First-principles data

Compound & Symmetry & System & lab value & Functional & Remark & Computed E_gap [eV] \\
\hline
Nb8Sn & #139 & - & - & vdW-DF3-opt1 & - & 0.00 \\
Rb2TeSe2 & #36 & (110) surface, 6.3 Å film & - & N12-SX & - & 2.41 \\
AsP & C2/m & sheet, 3 layers & bulk P0.5As0.5 (alloy, Cmce): band gap = 0.26 eV (absorption edge from polarised infrared reflection) & HSE06+D3(BJ) & - & 0.95 \\
Au2SiTe4 & #121 & - & - & HISS & - & 0.00 \\
ScAg2InO4 & #164 & (10-10) surface, 14.0 Å film & - & PBEsol & - & 0.71 \\
Ir2Co & - & (110) surface slab, about 9 Å thick ({100} on the underlying cubic axes) & - & rev-vdW-DF2 & - & 0.00 \\
Y2RhGa3 & #194 & - & - & r2SCAN & - & 0.00 \\
AgCu2 & #151 & (11-20) surface, 8.4 Å film & - & HSE06 & - & 0.00 \\
Ba2Zn & - & (110) surface slab, about 12 Å thick, with Sr for the outermost Ba & - & r2SCAN & - & 0.00 \\
HfWSi2C4 & P3m1 & (11-20) surface, 4.8 Å film & - & r2SCAN & - & 0.00 \\
Nb3C2 & #167 & - & - & HSE06 & - & 0.00 \\
Ba2CuF6 & #64 & - & - & r2SCAN0 & - & 6.33 \\
ZrNb2Mo & P4/mmm & (110) surface, 9.1 Å film & - & HSE03 & - & 0.00 \\
ZnHg2SeTe2 & #5 & - & - & RS-DDH & doubtful: the step to a band edge, which was taken from another method's bands, may not hold here & 1.79 \\
CoPt3Ni3 & - & (010) surface slab, about 7 Å thick (on the ordered crystal's own axes), with Ru for the outermost Pt & - & HSEsol & - & 0.00 \\
Hf2SnSe6 & P-31m & - & - & HSE12 & - & 0.94 \\
CsBr2 & #139 & - & - & HISS+SOC & - & 3.54 \\
Ti2Rh & #139 & (001) surface, 14.5 Å film & bulk Ti2Rh (phase not stated): band gap = 0 eV (a metal, no gap) & HSE06 & - & 0.00 \\
HfZrAg & #129 & - & - & HSE06 & - & 0.00 \\
YAgSSe & #166 & (10-11) surface, 11.2 Å film & - & rev-vdW-DF2 & - & 1.28 \\
Hf8Ni3Ge & #89 & - & - & PBEsol+DMFT & - & 0.00 \\
KSmF4 & #62 & (001) surface, 7.7 Å film & - & HSEsol & - & 5.42 \\
Y3AsSb2 & #69 & - & - & WC & - & 0.00 \\
Rb2ZrCl4Br2 & #12 & (010) surface, 14.5 Å film & bulk Rb2ZrCl4Br2 (alloy, Fm-3m): optical gap = 3.78 eV (optical band gap) & HSE06 & - & 4.52 \\